C8H16N2NiS2 (C2/c): calculated and measured properties

Volume: calculated: r2SCAN+rVV10 8.47 Å³/atom | measured: 8.81 Å³/atom (296 K, diffraction)